Calculated properties

According to MACE-MPA-0 (machine-learned potential), Nb₂LiNaO₆ (space group R3) has a formation energy per atom of -2.60 eV atom⁻¹.

At the GGA-PBEsol level, ordered Ti₁.₅Zr₁.₅N₂ (space group Cm) shows a formation energy per atom of -1.51 eV atom⁻¹.

At the PET-OMAD-S (machine-learned potential) level, rhenium ditelluride (ReTe₂) (space group Pa3̄) shows a formation energy per atom of 0.23 eV atom⁻¹.

At the PBEsol+D3 level, ZnI₂O₆ (space group P3) (remark: doubtful: it includes the strain energy of another functional's geometry) shows a formation energy per atom of -0.62 eV atom⁻¹.

According to WC, AlGaAsSb (space group P3m1) (remark: doubtful: it includes the strain energy of another functional's geometry) has a formation energy per atom of -0.20 eV atom⁻¹.

According to PET-MAD-S 1.6 (machine-learned potential), a nanosheet of tantalum disulfide (TaS₂) (space group R3̄m) (1-layer slab) (remark: doubtful: it includes the strain energy of another functional's geometry) has a formation energy per atom of -1.18 eV atom⁻¹.

According to MS2, scandium aluminate (ScAlO₃) (space group R3c) (remark: doubtful: it includes the strain energy of another functional's geometry) has a formation energy per atom of -3.46 eV atom⁻¹.

According to PBEsol+D3(BJ), beta-indium monoselenide (remark: doubtful: it includes the strain energy of another functional's geometry) has a formation energy per atom of -0.42 eV atom⁻¹. Measurements on InSe (R3m) find a formation enthalpy of -118 kJ/mol, or -0.611 eV per atom (at 298 K).

According to GGA-PBE, Ag₆Ca₆As₅P (space group P6̄) (remark: doubtful: it includes the strain energy of another functional's geometry) has a formation energy per atom of -0.77 eV atom⁻¹.

According to SevenNet-0 (machine-learned potential), Cu₅Ni₅CeLa (space group Amm2) has a formation energy per atom of -0.25 eV atom⁻¹.

According to MACE-MPA-0 (machine-learned potential), Hf2Zr3CN4 (space group R-3m) has a formation energy per atom of -1.63 eV atom⁻¹.

According to GGA-PBE, Sn₃Ag₅Pd₃Co (space group P3m1) (remark: doubtful: it includes the strain energy of another functional's geometry) has a formation energy per atom of -0.05 eV atom⁻¹.

At the MACE-MPA-0 (machine-learned potential) level, Al₃GaZn₃Mg₃O₁₂ (space group Cm) shows a formation energy per atom of -2.42 eV atom⁻¹.

According to MACE-MPA-0 (machine-learned potential), AgAl₃ (space group Pm3̄m) has a formation energy per atom of 0.04 eV atom⁻¹.

According to MACE-MPA-0 (machine-learned potential), 4H-tin disulfide (remark: doubtful: it includes the strain energy of another functional's geometry) has a formation energy per atom of -0.38 eV atom⁻¹. As measured, SnS2 (hexagonal, P-3m1) has a formation enthalpy of -153.6 kJ/mol (298.15 K).

According to GGA-PBE, MnKS₂ (space group C2/c) has a formation energy per atom of -0.90 eV atom⁻¹.